When ordered Hg0.5Mg0.5Se (P3m1, #156) is calculated with DFT (PBEsol), the atomic volume is 27.6 Å^3/atom.
When PtPdSi2 (Pmn2_1, #31) (pressure: 12 GPa) is calculated with MACE-MPA-0 (machine-learned potential), the atomic volume is 14.1 Å^3/atom.
We ran DFT (PBEsol) on InAl2Sb2As (P3m1, #156) and found that its atomic volume is 28.6 Å^3/atom.
When InSn (Pm-3m, #221) is calculated with revPBE, the atomic volume is 28.6 Å^3/atom.
We ran EAM (force field) on L12 TiPt3 (Pm-3m) and found that its atomic volume is 15.5 Å^3/atom. Measurements on it find a volume of 14.80 Å³/atom (diffraction).
When PbGe7 (P3m1) (+3.6% uniaxial strain along [1-100]) is calculated with DFT (PBE), the atomic volume is 26.6 Å^3/atom.
When PdPt2 (P-3m1) is calculated with EAM (force field), the atomic volume is 14.9 Å^3/atom.
We ran DFT (r2SCAN) on ZrCuSi2 (P4/nmm) (-3% biaxial strain in the (001) plane) and found that its atomic volume is 15.0 Å^3/atom.
We ran DFT (r2SCAN) on rhombohedral GeSe (remark: doubtful: it relaxed to a cell whose proportions differ from the given one's by over 8%) and found that its atomic volume is 23.7 Å^3/atom. In the lab, GeSe (Pnma) shows a volume of 22.91 Å³/atom (diffraction).
When Ca2PbO4 (Pbam, #55) is calculated with DFT (PBEsol), the atomic volume is 13.7 Å^3/atom. Experiment gives it a volume of 13.73 Å³/atom (diffraction).
We ran DFT (PBE) on ordered W0.5Mo0.5O3 (P4/mmm, #123) (pressure: 5 GPa) and found that its atomic volume is 13.6 Å^3/atom.
When ordered Sn0.125Si0.875C (P3m1, #156) is calculated with PET-OMAD-S (machine-learned potential), the atomic volume is 11.0 Å^3/atom.
When MoPt2Si3 (Pmc2_1, #26) (biaxially strained by +1% in the (001) plane) is calculated with PET-OMAD-S (machine-learned potential), the atomic volume is 14.7 Å^3/atom. Experimentally, unstrained MoPt2Si3 (Pmc21) has a volume of 14.57 Å³/atom (293 K, diffraction).
We ran DFT-LDA on InPbTe (R-3m, #166) and found that its atomic volume is 35.5 Å^3/atom.
We ran DFT (PBE) on Ag2CoPb (Fm-3m, #225) (remark: not the ground state) and found that its atomic volume is 18.9 Å^3/atom.
When FeNiP2Br2 (Pm, #6) (biaxially strained by -3.6% in the (001) plane) is calculated with DFT (r2SCAN) (remark: doubtful: it relaxed to a cell whose proportions differ from the given one's by over 8%), the atomic volume is 17.2 Å^3/atom.
We ran PET-OMAD-S (machine-learned potential) on BaSr2Ge3O9 (P4/mmm) (+1.5% biaxial strain in the (110) plane) and found that its atomic volume is 11.6 Å^3/atom.
We ran PET-MAD-S 1.6 (machine-learned potential) on scheelite ZrGeO4 (biaxially strained by +1.2% in the (110) plane) and found that its atomic volume is 10.6 Å^3/atom. In experiments on unstrained ZrGeO4 (I41/a), the volume is 10.41 Å³/atom (diffraction).
When RbAu3S2 (C2/m, #12) (uniaxially strained by -1.5% along [010]) is calculated with DFT (r2SCAN), the atomic volume is 27.8 Å^3/atom.
We ran DFT-LDA on CsSc3Au2Te6 (C2/m, #12) (uniaxially strained by +1.5% along [010]) and found that its atomic volume is 29.0 Å^3/atom.
When Na2H2OSe (Pm) is calculated with DFT-LDA, the atomic volume is 14.5 Å^3/atom.
When Te3MoO12 (R-3, #148) (biaxially strained by +0.5% in the (0001) plane) is calculated with optB88-vdW, the atomic volume is 13.1 Å^3/atom.
When antifluorite Ag2Te is calculated with PET-OMat-S (machine-learned potential), the atomic volume is 25.6 Å^3/atom. As measured, Ag2Te (P21/c) has a volume of 22.56 Å³/atom (297 K, diffraction).
We ran DFT (r2SCAN) on TiTaRu2 (P4/mmm, #123) (biaxially strained by +1% in the (001) plane) and found that its atomic volume is 15.2 Å^3/atom.
We ran WC on Cu3PdN (Pm-3m) (-1.5% biaxial strain in the (110) plane) and found that its atomic volume is 11.1 Å^3/atom.
We ran PET-OMAD-S (machine-learned potential) on MoGeSi (I4mm, #107) (uniaxially strained by +1.5% along [110]) and found that its atomic volume is 14.2 Å^3/atom.
We ran DFT (PBEsol) on ordered Sc0.6Al0.4N (R-3m, #166) (biaxially strained by +2.4% in the (0001) plane) and found that its atomic volume is 10.4 Å^3/atom.
When B1 AlN is calculated with PET-MAD-S 1.6+D3(BJ) (machine-learned potential), the atomic volume is 8.1 Å^3/atom. When AlN (P63mc) is measured, the volume is 10.43 Å³/atom (diffraction).
We ran DFT (PBE) on Ta2WPtSi4 (Pm, #6) (uniaxially strained by +1.5% along [010]) and found that its atomic volume is 15.2 Å^3/atom.
When Ga2S2Se (Imm2, #44) is calculated with PET-MAD-S 1.6 (machine-learned potential), the atomic volume is 22.9 Å^3/atom.
When SrCaTi2O6 (Cmcm) is calculated with LAK, the atomic volume is 11.9 Å^3/atom.
When ordered Sc0.5Al0.5N (Cm, #8) (uniaxially strained by -1.5% along [001]) is calculated with DFT (PBE), the atomic volume is 12.3 Å^3/atom.